TiTeS (R-3m) | r2SCAN+rVV10 | mean atomic volume: 23.7 Å3/atom
CaV0.125Ti0.875O3 (No. 62), disordered solid solution | r2SCAN+U | mean atomic volume: 11.1 Å3/atom
tetragonal Ti5Te4 (No. 87) | r2SCAN meta-GGA | mean atomic volume: 23.2 Å3/atom; vs lab value: volume = 21.65 Å³/atom (diffraction)
Sn(Se0.6295Te0.3705)2 (No. 164), disordered solid solution | r2SCAN+rVV10 | mean atomic volume: 28.9 Å3/atom
SrCaIrSi (R3m) | r2SCAN+rVV10 | mean atomic volume: 29.2 Å3/atom
Cu2CdSnTe3Se (No. 121), disordered solid solution | r2SCAN+rVV10 | mean atomic volume: 28.3 Å3/atom
BiMoS (C2/m) | r2SCAN+rVV10 | mean atomic volume: 21.9 Å3/atom
(Mo0.75W0.25)2B (No. 140), disordered solid solution | r2SCAN meta-GGA (remark: The cell didn't keep the structure that is given, since the atoms of one kind of site moved 0.18 Å together, so its values are those of a distorted form) | mean atomic volume: 12.2 Å3/atom
ScAlN (Sc content 96.9%) (No. 225), disordered solid solution | r2SCAN meta-GGA | mean atomic volume: 11.3 Å3/atom
Ba2MnTe3 (Pnma) | r2SCAN+rVV10 | mean atomic volume: 36.3 Å3/atom; vs lab value: volume = 36.36 Å³/atom (diffraction)
MgTe0.979O0.021 (No. 186), disordered solid solution | r2SCAN+rVV10 | mean atomic volume: 32.7 Å3/atom
Sc0.233Ca0.767Ge (No. 63), disordered solid solution | r2SCAN meta-GGA | mean atomic volume: 23.1 Å3/atom
cubic SrVO3 (No. 221) | r2SCAN meta-GGA | mean atomic volume: 11.3 Å3/atom; vs lab value: volume = 11.32 Å³/atom (diffraction)
rhombohedral GaMo4S8 (No. 160) | r2SCAN meta-GGA | mean atomic volume: 18.0 Å3/atom; vs lab value: GaMo4S8 (F-43m): volume = 17.77 Å³/atom (diffraction)
NiZn0.238Sc0.762Sb (No. 216), disordered solid solution | r2SCAN meta-GGA | mean atomic volume: 18.4 Å3/atom
Au(Al0.738In0.262)2 (No. 225), disordered solid solution | r2SCAN meta-GGA | mean atomic volume: 19.5 Å3/atom
Al0.75Pd0.25F3 (R-3c), random alloy | r2SCAN meta-GGA | mean atomic volume: 11.1 Å3/atom
orthorhombic Ba2BiInS5 (No. 36) | r2SCAN+rVV10 | mean atomic volume: 27.2 Å3/atom; vs lab value: volume = 27.36 Å³/atom (293 K, diffraction)
tetragonal SrAg2V4O12 (No. 125) | r2SCAN meta-GGA | mean atomic volume: 14.6 Å3/atom
tetragonal digallium pentatelluride (No. 87) | r2SCAN+rVV10 | mean atomic volume: 31.4 Å3/atom
tetragonal Ag2BeSiTe4 (No. 82) | r2SCAN+rVV10 | mean atomic volume: 27.6 Å3/atom
Si2.611Te0.389N4 (No. 176), disordered solid solution | r2SCAN meta-GGA (remark: The cell didn't keep the structure that is given, since its atoms moved up to 1.3 Å from their sites, so its values are those of a distorted form) | mean atomic volume: 11.0 Å3/atom
Y0.35In0.65TaO4 (P2/c), random alloy | r2SCAN meta-GGA | mean atomic volume: 12.3 Å3/atom
orthorhombic HfCoP (No. 62) | r2SCAN meta-GGA | mean atomic volume: 13.4 Å3/atom